DFT results

SnLaMg [P4/nmm, #129], neutral Mg-on-Sn antisite, 24-atom host supercell; DFT-PBEsol; mean density of states in a window of roughly ±0.4 eV centred on EF 0.768 states/eV per atom
Ag2S [P212121], (100) surface, 8.8 Å film; DFT-r2SCAN; IP 5.65 eV
Ta3Nb2V2N7 [P3m1]; DFT-PBEsol; enthalpy of formation -1.30 eV atom⁻¹
LaAt3, Br substituting for At (2-fold site) in a sheet, 1 of 24 replaced; SOGGA; conduction band minimum below the vacuum level 3.63 eV
CoSc2Mg [P4/mmm, #123], Zr substituting for Sc, 1 of 16 replaced; PBEsol+DMFT; highest long-lived on-site d-electron moment in the paramagnetic (PM) phase 0.497 Bohr magnetons; max. d-shell μ_inst 1.485 Bohr magnetons
Cu2SiSe3 [Cmc21, #36]; DFT (LDA); calculated widest band gap in the vicinity of the Fermi level 0.407 eV; calculated energy of the lowest unoccupied state relative to the highest occupied state 0.407 eV
AgHS [Aem2], sheet, 4 layers; MGGAC; calculated direct gap Eg,dir 2.373 eV
ZrTl2F6 (10-10) surface [P-3m1, #164], d_slab = 10.5 Å; DFT-PBEsol; IP 7.27 eV
SrI2 [R-3m, #166], Br substituting for I (site 2 of 2), 1 of 16 replaced; optB86b-vdW; calculated widest band gap in the vicinity of the Fermi level 3.783 eV; calculated energy of the lowest unoccupied state relative to the highest occupied state 3.783 eV
Ir8V, thin (110)-oriented layer, t_film ≈ 11 Å, surface ∥ parent {100}_cubic, outermost Ir → Rh; DFT (LDA); mean density of states in a window of roughly ±0.2 eV centred on EF 1.164 states/eV per atom
orthorhombic Cu2BaSe2 (010) surface, d_slab = 8.3 Å; DFT-PBEsol; calculated energy band gap 0.87 eV [lab value: bulk Cu2BaSe2 (Pnma): band gap 1.8 eV (powder, 295 K, diffuse reflectance)]
Mo3S2Se4, freestanding sheet; SG4 (remark: doubtful); IP 5.15 eV
Ba4TeI4 (001) surface [C2/m, #12], d_slab = 10.3 Å; HISS+SOC (remark: doubtful: this k-mesh is coarse for a metal); work function 2.34 eV
Au2PtMg3 (101) surface [P4/mmm, #123], d_slab = 6.0 Å; DFT-r2SCAN; ⟨dNN⟩ 2.690 Å; separation of the film's two opposite outermost atomic planes 5.291 Å; min. internuclear distance 2.620 Å
Ni2CoTa [I-4m2, #119]; DFT-r2SCAN; volume per atom 11.9 Å3/atom
BSF [P21/m], neutral F vacancy, 24-atom cell; DFT (LDA); cell spin magnetic moment 0.999 Bohr magnetons; maximum spin magnetic moment on a single atom 0.362 Bohr magnetons